Calculated properties

DFT-PBEsol gives Pt substituting for Co in MoCo2 (Fd-3m) (1 in 16) a cell length a of 6.577 Å, a doped-site bond distance d$_{avg}$, averaged over the 6 nearest neighbours of 2.403 Å and a lattice volume change on a per-atom basis of 2.313 %. DFT-PBE gives the Pb$_{\mathrm{In}}$ defect in ordered In$_{0.5}$Ga$_{0.5}$N (No. 166) (on 1 of 7 sublattice sites) a cell length a of 3.201 Å, a unit-cell parameter c of 15.76 Å, a doped-site bond distance d$_{avg}$, averaged over the 6 nearest neighbours of 2.406 Å and a lattice volume change on a per-atom basis of 2.491 %. In experiments on ZnO (Fm-3m), a = 4.28 Å (rock-salt (NaCl), metastable, retained after pressure release, energy-dispersive X-ray diffraction) and the density is 6.91 g/cm³ (rock salt). DFT-PBE gives rock-salt zinc monoxide a cell length a of 4.338 Å, a density ρ of 6.619 g/cm3, a nearest-neighbor distance averaged over all atoms of 2.169 Å and a mean interatomic distance between zinc and its 6 nearest neighbouring atoms of 2.169 Å. PBE+D3(BJ) predicts that the P$_{\mathrm{Te}}$ defect (site 1 of 2) in ordered MoS$_{1.5}$Te$_{0.5}$ (No. 1) (on 1 of 4 sublattice sites) has a cell length a of 3.217 Å, a b-axis lattice constant of 5.557 Å, a unit-cell parameter c of 12.74 Å, a doped-site bond distance d$_{avg}$, averaged over the 3 nearest neighbours of 2.427 Å and a lattice volume change on a per-atom basis of -3.059 %. DFT-PBE predicts that ordered Hf$_{0.75}$Zr$_{0.25}$O$_2$ (No. 38) has a cell length a of 3.601 Å, a b-axis lattice constant of 7.199 Å and a unit-cell parameter c of 10.52 Å. DFT-PBEsol gives the La$_{\mathrm{Ba}}$ defect in Ba$_2$FeNbO$_6$ (barium ferroniobate) (No. 123) (25% La substitution) (remark: not the ground state) a cell length a of 3.991 Å, a unit-cell parameter c of 8.202 Å, a doped-site bond distance d$_{avg}$, averaged over the 12 nearest neighbours of 2.828 Å and a lattice volume change on a per-atom basis of -0.799 %. DFT (r2SCAN) gives the Sn$_{\mathrm{In}}$ defect (site 4 of 4) in In$_7$As$_6$Sb (No. 119) (14.3% Sn substitution) a cell length a of 4.421 Å, a unit-cell parameter c of 43.03 Å, a doped-site bond distance d$_{avg}$, averaged over the 4 nearest neighbours of 2.753 Å and a lattice volume change on a per-atom basis of 2.035 %. DFT-PBE predicts that the Sb$_{\mathrm{Mg}}$ defect in SrMg$_2$N$_2$ (No. 164) (25% Sb substitution) has a cell length a of 3.573 Å, a unit-cell parameter c of 7.546 Å, a doped-site bond distance d$_{avg}$, averaged over the 4 nearest neighbours of 2.637 Å and a lattice volume change on a per-atom basis of 13.70 %. Experimentally, AgTlTe (Pnma) has a = 8.775, b = 4.867, c = 7.763 Å (diffraction, on the paper's own axes). DFT-PBE predicts that AgTlTe (No. 62) has a cell length a of 8.757 Å, a b-axis lattice constant of 4.919 Å, a unit-cell parameter c of 8.036 Å, a density ρ of 8.439 g/cm3, a nearest-neighbor distance averaged over all atoms of 3.010 Å and a closest atom–atom distance of 2.829 Å. DFT-PBEsol predicts that Hf substituting for Zr in ZrN (P63/mmc) (12.5% Hf) has a cell length a of 3.158 Å, a unit-cell parameter c of 5.434 Å, a doped-site bond distance d$_{avg}$, averaged over the 6 nearest neighbours of 2.255 Å and a lattice volume change on a per-atom basis of -0.409 %. In experiments on Cs2PdCl4 (P4/mmm), a = 7.438, c = 4.656 Å (tetragonal). DFT-PBE predicts that Cs$_2$PdCl$_4$ (caesium tetrachloropalladate(II)) (No. 123) has a cell length a of 7.584 Å and a unit-cell parameter c of 4.740 Å. DFT-PBE predicts that Hg$_2$Zn$_3$S$_3$Se$_2$ (No. 8) has a cell length a of 7.030 Å, a b-axis lattice constant of 4.067 Å, a unit-cell parameter c of 17.06 Å, a density ρ of 5.853 g/cm3, a nearest-neighbor distance averaged over all atoms of 2.439 Å and a mean interatomic distance between sulfur and its 4 nearest neighbouring atoms of 2.468 Å. DFT-PBEsol gives the Hg$_{\mathrm{Ga}}$ defect (next to 4 S) in AgGaSeS (No. 81) (on 1 of 8 sublattice sites) a cell length a of 5.773 Å, a unit-cell parameter c of 10.99 Å, a doped-site bond distance d$_{avg}$, averaged over the 4 nearest neighbours of 2.519 Å and a lattice volume change on a per-atom basis of 1.596 %. DFT-PBEsol predicts that the Se$_{\mathrm{As}}$ defect (site 2 of 2) in Ga$_5$As$_4$Bi (No. 8) (on 1 of 12 sublattice sites) has a cell length a of 7.092 Å, a b-axis lattice constant of 20.60 Å, a unit-cell parameter c of 4.113 Å, a doped-site bond distance d$_{avg}$, averaged over the 4 nearest neighbours of 2.577 Å and a lattice volume change on a per-atom basis of 1.336 %. DFT-PBE predicts that the Mg$_{\mathrm{Ti}}$ defect in ScTi$_3$N$_4$ (No. 221) (on 1 of 12 sublattice sites) has a cell length a of 4.316 Å, a doped-site bond distance d$_{avg}$, averaged over the 6 nearest neighbours of 2.193 Å and a lattice volume change on a per-atom basis of 0.360 %. DFT-PBEsol gives Mg3Zn2O5 (R-3m) a cell length a of 2.997 Å and a unit-cell parameter c of 36.65 Å.